First-principles data

## GaS4V (Cmcm, no. 63), -0.8% (001) biaxial strain
GGA-PBEsol results
longest V–X distance (X = first-shell neighbor): 2.213 Å
perpendicular strain ε_⊥ along the (001) normal: 0.383 %

## CLi4SrTe (R3m, no. 160), at 3 gigapascals
PET-OMat-S (machine-learned potential) results
cell volume per atom: 16.7 Å^3/atom

## Sr2MgWO6 (I4/m), -1% biaxial strain in the (001) plane
HSE06@PBE results
computed minimum direct band gap: 4.868 eV
expt.: unstrained Sr2MgWO6 (I4/m): optical gap 3.6 eV (at room temperature, from the onset of optical absorption)

## H2NiO2 (P-3m1, no. 164), +1.5% (0001) biaxial strain
rev-vdW-DF2 results
min. optical phonon freq. at Γ (imag. as negative): 308.9 cm-1

## Li2MgPb (P63/mmc)
GGA-PBE results
cell volume per atom: 22.9 Å^3/atom
expt.: Li2MgPb (Fm-3m): volume 19.49 Å³/atom (diffraction)

## Pd3Rh (Pm-3m)
PW91 results
remark: doubtful
Fermi-surface average of v_F: 2.477 10⁵ m/s

## BiGaS3 (R3c, no. 161)
PBE0@PBE results
computed E_gap: 1.87 eV

## Se4TaW, two-dimensional crystal
r²SCAN results
DOS near E_F (about ±0.2 eV): 0.473 states/eV per atom

## AgCo (R-3m, no. 166)
GGA-PBE results
remark: doubtful
Fermi-surface average of v_F: 3.514 10⁵ m/s

## ordered Ge0.5Si0.5O2 (Cmmm, no. 65), cell parameters taken from SnSiO4
WC results
remark: without LO-TO splitting
highest-frequency Γ mode without LO–TO splitting: 704 cm-1

## In2GaAlO6 (R3)
SevenNet-0 (machine-learned potential) results
heat of formation: -1.97 eV/atom

## ordered Si2.5Ge0.5N4 (Cc, no. 9), +6.75% [001]/[010] shear strain
r²SCAN results
remark: doubtful
orientationally averaged effective hole mass (harmonic average): 1.392 m_e

## MgSe2Sn (P4/nmm, no. 129)
r2SCAN+rVV10 results
average electron effective mass: 0.49 m_e

## Cr3Hf2ZrN6 (Amm2), at 4 GPa
GGA-PBEsol results
remark: doubtful
DOS near E_F (about ±0.4 eV): 0.563 states/eV per atom

## La4Hf3O12 (R-3), on the lattice of La4Ti3O12
TPSS results
orientationally averaged effective hole mass (harmonic average): 2.470 m_e

## As2Pd3Se2 (C2/m, no. 12)
MACE-MPA-0 (machine-learned potential) results
bulk modulus B: 44 GPa